ZrSe2Br2 (space group C2/m), Hf replacing Zr (HfZr), on 1 of 10 sublattice sites
functional: HISS
theoretical maximum gap around the Fermi energy: 2.352 eV
theoretical HOMO-LUMO gap: 2.352 eV

cubic indium digermanate, As replacing O (AsO) (4-fold site), on 1 of 28 sublattice sites
functional: r2SCAN+rVV10
theoretical maximum gap around the Fermi energy: 0.757 eV
theoretical HOMO-LUMO gap: 0.607 eV
lab value: undoped In2Ge2O7 (C2/m): band gap = 4.43 eV

Sr3Bi2Se6 (space group R-3m), neutral vacant Se site (VSe) (next to 3 Bi and 3 Sr), supercell of 33 atoms
functional: HSE06+D3(BJ)
theoretical maximum gap around the Fermi energy: 0.958 eV
theoretical HOMO-LUMO gap: 0.958 eV

silver aluminum disulfide (AgAlS2) (space group P3m1), Sb replacing Ag (SbAg), on 1 of 9 sublattice sites
functional: LMBJ
theoretical maximum gap around the Fermi energy: 1.058 eV
theoretical HOMO-LUMO gap: 0.492 eV
lab value: undoped AgAlS2 (chalcopyrite, I-42d): band gap = 3.13 eV

MgZn2S3 (space group Cmc21), neutral Zn vacancy, 48-atom cell
functional: HSE
theoretical maximum gap around the Fermi energy: 3.270 eV
theoretical HOMO-LUMO gap: 0.000 eV
net spin magnetic moment per cell: 2 μ_B
largest local magnetic moment (spin contribution): 0.337 μ_B

yttrium orthoscandate (YScO3) (space group Pnma), Nb replacing Y (NbY), 25% Nb-doped
functional: HSE
theoretical maximum gap around the Fermi energy: 3.240 eV
theoretical HOMO-LUMO gap: 2.047 eV
net spin magnetic moment per cell: 2 μ_B
lab value: YScO3 (amorphous): band gap = 6.0 eV (film)

NaTlO2 (space group P63/mmc)
functional: HSE
theoretical maximum gap around the Fermi energy: 1.803 eV
theoretical HOMO-LUMO gap: 1.803 eV

CuTi2O5 (space group C2/c)
functional: HSE
theoretical maximum gap around the Fermi energy: 3.471 eV
theoretical HOMO-LUMO gap: 3.471 eV
largest local magnetic moment (spin contribution): 0.766 μ_B

Zn4S2SeTe (space group P3m1), neutral vacant Te site (VTe) (site 1 of 2), supercell of 48 atoms
functional: r²SCAN
theoretical maximum gap around the Fermi energy: 0.984 eV
theoretical HOMO-LUMO gap: 0.984 eV

tetragonal lanthanum orthovanadate (space group I41/amd), Sb replacing vanadium (Sb(V)), on 1 of 6 sublattice sites
functional: HSE
theoretical maximum gap around the Fermi energy: 4.725 eV
theoretical HOMO-LUMO gap: 4.725 eV
lab value: undoped LaVO4 (monoclinic monazite, P21/c): band gap = 3.5 eV (powder)

Rb2PdF3Cl (space group Amm2), neutral vacant Cl site (VCl), supercell of 28 atoms
functional: HSE
remark: doubtful
theoretical maximum gap around the Fermi energy: 2.712 eV

AgSbS (space group Pnma), P substituting for S, 1 in 8
functional: HSE
theoretical maximum gap around the Fermi energy: 0.337 eV
theoretical HOMO-LUMO gap: 0.000 eV

arsenic(V) sulfide (As2S5) (space group C2/c)
functional: DD-r2SCANH
theoretical maximum gap around the Fermi energy: 2.447 eV
theoretical HOMO-LUMO gap: 2.447 eV
lab value: As2S5 (amorphous): optical gap = 2.2 eV (optical absorption edge)

YAlGeO5 (space group Pbam)
functional: r2SCAN+D3(BJ)
theoretical maximum gap around the Fermi energy: 4.882 eV
theoretical HOMO-LUMO gap: 4.882 eV

Zn8S7Se (space group P-4m2), Cd replacing Zn (CdZn) (site 2 of 4), 12.5% Cd-doped
functional: GGA-PBEsol
theoretical maximum gap around the Fermi energy: 1.647 eV
theoretical HOMO-LUMO gap: 1.647 eV

chalcopyrite ZGP, Pb replacing Ge (PbGe), 10% Pb-doped
functional: HSE
theoretical maximum gap around the Fermi energy: 1.810 eV
theoretical HOMO-LUMO gap: 1.810 eV
lab value: undoped ZnGeP2 (chalcopyrite, I-42d): band gap = 2.2 eV (298 K)

Cs2HfBrI5 (space group I4mm), neutral H interstitial defect (H(i)), supercell of 36 atoms
functional: SOGGA
theoretical maximum gap around the Fermi energy: 2.042 eV
theoretical HOMO-LUMO gap: 0.000 eV

CsAuI4O12 (space group C2), N replacing O (NO) (site 3 of 6), 4.17% N-doped
functional: r²SCAN
theoretical maximum gap around the Fermi energy: 1.822 eV
theoretical HOMO-LUMO gap: 1.822 eV
lab value: undoped CsAuI4O12 (C2): band gap = 2.6 eV

Pb3Hf2TiO9 (space group P3m1), Nb replacing Hf (NbHf) (site 1 of 2), on 1 of 4 sublattice sites
functional: GGA-PBEsol
remark: doubtful: the moment doesn't fit the electron count, so bands are partly filled on this k-mesh
theoretical maximum gap around the Fermi energy: 2.497 eV
theoretical HOMO-LUMO gap: 0.000 eV

CaYAgS3 (space group P21/m), neutral vacant Ag site (VAg), supercell of 24 atoms
functional: DFT-LDA
theoretical maximum gap around the Fermi energy: 1.284 eV
theoretical HOMO-LUMO gap: 0.000 eV

hexagonal YGaO3 (space group P63cm)
functional: DFT-LDA
theoretical maximum gap around the Fermi energy: 3.010 eV
theoretical HOMO-LUMO gap: 3.010 eV

Cs2HfF4Cl2 (space group C2/m)
functional: HSE
theoretical maximum gap around the Fermi energy: 7.290 eV
theoretical HOMO-LUMO gap: 7.290 eV

aluminium tetraoxycarbide (Al4CO4) (space group Cmc21)
functional: HLE16
theoretical maximum gap around the Fermi energy: 5.288 eV
theoretical HOMO-LUMO gap: 5.288 eV

elpasolite Rb2NaAlF6 (space group Fm-3m), Pb replacing Al (PbAl), on 1 of 4 sublattice sites
functional: BLYP
theoretical maximum gap around the Fermi energy: 4.401 eV
theoretical HOMO-LUMO gap: 0.206 eV

Zn2SeTe (space group P3m1)
functional: GGA-PBEsol
theoretical maximum gap around the Fermi energy: 0.472 eV
theoretical HOMO-LUMO gap: 0.472 eV
lab value: ZnSe0.5Te0.5 (alloy, F-43m): band gap = 2.3 eV

spinel zinc gallium oxide, Hf replacing Zn (HfZn), on 1 of 8 sublattice sites
functional: HSE
theoretical maximum gap around the Fermi energy: 3.844 eV
theoretical HOMO-LUMO gap: 0.000 eV

Sr2PAt (space group R-3m), neutral At antisite on the P site (AtP), supercell of 28 atoms
functional: HSE
theoretical maximum gap around the Fermi energy: 1.985 eV
net spin magnetic moment per cell: 0.000 μ_B
largest local magnetic moment (spin contribution): 0.000 μ_B

wurtz-stannite MgCu2SiS4, Ge replacing Si (GeSi), on 1 of 4 sublattice sites
functional: r2SCAN+rVV10
theoretical maximum gap around the Fermi energy: 1.777 eV
theoretical HOMO-LUMO gap: 1.777 eV
lab value: undoped MgCu2SiS4 (Pmn21): band gap = 3.2 eV (powder, UV/Vis/NIR diffuse reflectance)

lithium cobalt(II) phosphate (LiCoPO4) (space group C2/c)
functional: GGA-PBEsol
remark: doubtful
theoretical maximum gap around the Fermi energy: 0.449 eV
lab value: LiCoPO4 (Pnma): optical gap = 4.6 eV (powder, main absorption edge in diffuse reflectance)

α-PbO2 (space group Pbcn), Fe substituting for Pb, 12.5% Fe
functional: HSE
theoretical maximum gap around the Fermi energy: 0.556 eV
theoretical HOMO-LUMO gap: 0.556 eV
net spin magnetic moment per cell: 4 μ_B
largest local magnetic moment (spin contribution): 3.496 μ_B
lab value: undoped PbO2 (β, P42/mnm): optical gap = 1.7 eV

Ba2GeSe4 (space group P21/m)
functional: HSE
theoretical maximum gap around the Fermi energy: 2.428 eV
theoretical HOMO-LUMO gap: 2.428 eV

Li2AgTlCl6 (space group R3), Ge replacing Tl (GeTl), on 1 of 4 sublattice sites
functional: DD-PBE0
theoretical maximum gap around the Fermi energy: 2.469 eV
net spin magnetic moment per cell: 1 μ_B
largest local magnetic moment (spin contribution): 0.271 μ_B